Calculated properties

1. Nb5 Se4 [I4/m, No. 87], sulfur atom occupying a selenium lattice site (S(Se)), substituted fraction x = 1/12: PBEsol near-Fermi-level density of states (DOS, window half-width ≈ 0.4 eV) 0.547 states/eV per atom
2. H1 Nb1 Po2 [R3m, No. 160], nanosheet, 1L: MS-B86bl electron affinity (EA) 3.20 eV
3. ordered Cd0.8Zn0.2O [R3m, No. 160]: PBEsol elastic stiffness coefficient c44 13.23 GPa, νH 0.423, longitudinal wave speed cL in a polycrystal 4.495 km s⁻¹, aggregate shear-wave velocity VS 1.639 km s⁻¹, Debye temperature ΘD from the average sound velocity 223.8 K
4. TaPdNiTe3, neutral Te vacancy (next to 3 Pd and 1 Ta) in a sheet, 36-atom cell, from the pure elements: AM05 (remark: doubtful: it includes the strain energy of another functional's geometry) E_form 1.93 eV
5. In1 La14 Sn1 [P4/mmm, No. 123]: r2SCAN near-Fermi-level density of states (DOS, window half-width ≈ 0.4 eV) 1.288 states/eV per atom
6. HgZn4Te5 [R3m]: Stillinger-Weber (force field) lowest zone-centre optic mode frequency (negative when imaginary) 27.18 cm-1
7. La1 Ni1 O3(010) surface [C2/c, No. 15], d_slab = 8.2 Å: PBEsol+DMFT calculated electronic band gap 0.00 eV; vs observed: bulk La1 Ni1 O3 (R-3c): band gap = 0 eV (a metal, no gap)
8. Cu1 Sb1 Sn1 [P3m1, No. 156]: r2SCAN (remark: without LO-TO splitting) top zone-centre optical mode 194 cm-1